Q: What does DFT-r2SCAN give for alpha-germanium?
A: The formation energy is 0.00 eV/atom.

Task: estimate the DFT-r2SCAN result for Fe6Ga in R-3m.
Answer: bulk modulus K 171 GPa

Task: estimate the DFT-r2SCAN result for Y5Al3C4 in P4/mbm.
Answer: total magnetic moment per atom 0.00 μ_B/atom

Q: What does r2SCANh give for wurtzite-derived Zn3MoN4?
A: The theoretical band gap is 3.21 eV.

Task: estimate the DFT-HSE06 result for half-Heusler ZrNiSn in F-43m.
Answer: theoretical minimum vertical gap between the valence and conduction bands 1.23 eV and theoretical band gap with SOC 0.58 eV
Measurements on it find a smallest direct gap of 1.0 eV (half-Heusler, single crystal, optical reflectivity with Kramers-Kronig analysis) and a band gap of 0.5 eV (half-Heusler, single crystal, angle-resolved photoemission spectroscopy).

Task: estimate the PBEsol+DMFT at 600 K with a fixed double counting, paramagnetic result for manganese monogermanide (MnGe) in P213.
Answer: theoretical paramagnetic-phase band gap from dynamical mean-field theory 0.0 eV, maximum DMFT instantaneous local moment √⟨m_z²⟩ 2.79 μ_B and largest long-lived local moment of the paramagnet along a single axis from dynamical mean-field theory 2.17 μ_B
In the lab, MnGe (P213) shows a band gap of 0 eV (a metal, no gap).

Q: What does DFT-r2SCAN give for FeGa2Se4 in P-42m?
A: The cell volume per atom is 24.2 Å^3/atom.

Q: What does DFT-r2SCAN give for tetragonal barium peroxide?
A: The total magnetic moment per atom is 0.00 μ_B/atom.

Q: What does DFT-HSE06 give for beryllium telluride (BeTe) in F-43m?
A: The B (HSE06) is 60.2 GPa, the shear modulus (HSE06) is 44 GPa and the modulus of elasticity (HSE06) is 106 GPa.
Experimentally, BeTe (F-43m) has a bulk modulus of 66.8 GPa.

Q: What does DFT-HSE06 give for Na2GaH5 in I41/amd?
A: The theoretical band gap is 5.01 eV.

Q: What does DFT-r2SCAN give for a (130) slab of FeCoB in Fmmm?
A: The work function φ is 4.81 eV.

Task: estimate the DFT-HSE06 result for CaGeTe2 in R-3m.
Answer: theoretical minimum vertical gap between the valence and conduction bands 2.08 eV and theoretical band gap with SOC 1.86 eV

Q: What does DFT-r2SCAN give for Sc3RuC4 in Immm?
A: The total magnetic moment per atom is 0.00 μ_B/atom.

Q: What does r2SCAN+rVV10 give for a (102) slab of SrZnAsF in P4/nmm?
A: The valence band maximum below the vacuum level is 3.58 eV.

Task: estimate the r2SCAN+U result for La2ZnNiO6 in R-3.
Answer: formation energy -2.55 eV/atom

Task: estimate the DFT-r2SCAN result for a (10-1) slab of ordered Mg0.4Cd0.6Te0.2S0.8 in P21.
Answer: γ_surf 0.39 J/m2

Task: estimate the r2SCAN+U result for CuMn2F9 in P-3m1.
Answer: calculated density 3.50 g/cm^3, decomposition energy (negative if stable) 33 meV atom⁻¹ and Fermi-level density of states 0.13 per eV per atom

Q: What does DFT-r2SCAN give for MnCoB3 in Cmcm?
A: The bulk modulus K is 247 GPa.

Q: What does DFT-r2SCAN give for the (110) surface of Ag3SbS4 in I-42m?
A: The γ_surf is 0.32 J/m2.

Task: estimate the DFT-r2SCAN result for Ho3Pd4Ge4 in Immm (remark: 4f moments left out).
Answer: total magnetic moment per atom 0.00 μ_B/atom

Task: estimate the r2SCAN+rVV10 result for Mg2CdZnS4 in I-42m.
Answer: shear modulus μ 22 GPa and modulus of elasticity 59 GPa

Q: What does DFT-r2SCAN give for AcTaO4 in I41/a?
A: The formation energy is -3.51 eV/atom.

Q: What does r2SCAN+U give for Cu6CrO8 in Fm-3m (remark: not an altermagnet)?
A: The degree of spin polarisation of a current flowing in the best direction is 0.00 %, the maximum altermagnetic splitting ΔE_max is 0.00 eV and the average altermagnetic (AM) splitting of opposite-spin bands is 0.000 eV.

Q: What does DFT-r2SCAN give for Cr5Ga in Cmmm?
A: The formation energy is -0.03 eV/atom.

Task: estimate the r2SCAN+rVV10 result for PbS3 in P21/m.
Answer: cell volume per atom 25.4 Å^3/atom

Task: estimate the DFT-r2SCAN result for Nb3Mn3C in Fd-3m (without spin polarization).
Answer: calculated density 8.23 g/cm^3, crystal binding energy relative to isolated atoms 5.33 eV/atom and Fermi-level density of states 1.196 per eV per atom

Q: What does DFT-r2SCAN give for C36 TiCo2?
A: The shear modulus μ is 62 GPa and the modulus of elasticity is 165 GPa.

Q: What does r2SCAN+rVV10 give for Ag3MoSe4 in P-43m?
A: The cell volume per atom is 29.0 Å^3/atom.

Q: What does DFT-r2SCAN give for Zr3SnO8 in P1?
A: The cell volume per atom is 11.9 Å^3/atom.

Task: estimate the DFT-r2SCAN result for Na2BeSe2 in Ibam.
Answer: bulk modulus K 34 GPa

Q: What does DFT-r2SCAN give for Ta4Fe2N in Fd-3m?
A: The max. atomic moment is 2.37 μ_B, the magnetic polarization J is 0.54 T, the absolute value of the spin polarization at E_F is 4 % and the energetic preference for ferromagnetism over the lowest-lying alternative ordering is 30 meV per magnetic atom.

Task: estimate the DFT-r2SCAN result for Li2RhGa in Fm-3m.
Answer: calculated density 6.20 g/cm^3, decomposition energy (negative if stable) 212 meV atom⁻¹, crystal binding energy relative to isolated atoms 3.14 eV/atom and Fermi-level density of states 0.34 per eV per atom